First-principles data

* PbGeO2 (Pc), sheet, 1 layer: r²SCAN+rVV10 ionization energy 4.88 eV
* monoclinic GaNbO4 (C2/m, No. 12), (001) facet, t_film = 18.9 Å: optB88-vdW ionization energy 7.25 eV
* monoclinic PbGeAs2 (Cm, No. 8), 2D sheet, 2 layers thick: LDA ionization energy 4.82 eV
* beta-Ge3N4, (0001) facet, t_film = 6.2 Å: GGA-PBEsol ionization energy 6.26 eV
* YNbO4 (P2/c), (001) surface, 5.3 Å film: GGA-PBEsol ionization energy 7.27 eV
* wurtzite ZnO, (10-10) facet, t_film = 14.0 Å: GGA-PBEsol ionization energy 5.82 eV; vs experiment: ionisation energy = 7.82 eV ((10-10) face)
* orthorhombic HfZrO4 (Pmmn, No. 59), (010) facet, t_film = 3.6 Å: GGA-PBE ionization energy 6.35 eV
* trigonal Ga3PAsSb (P3m1, No. 156), (11-20) facet, t_film = 8.1 Å: r²SCAN ionization energy 5.08 eV
* Ag2GeS3 (Cmc21), (100) surface, 17.5 Å film: LDA ionization energy 5.71 eV
* tetragonal Sr2ZrTiO6 (I4/m, No. 87), (100) facet, t_film = 5.6 Å: GGA-PBEsol ionization energy 5.44 eV
* hexagonal CaCuP (P63/mmc, No. 194), (11-20) facet, t_film = 8.0 Å: LDA ionization energy 3.89 eV
* orthorhombic BeZn2S2Se (Imm2, No. 44), (010) facet, t_film = 16.7 Å: r²SCAN ionization energy 6.05 eV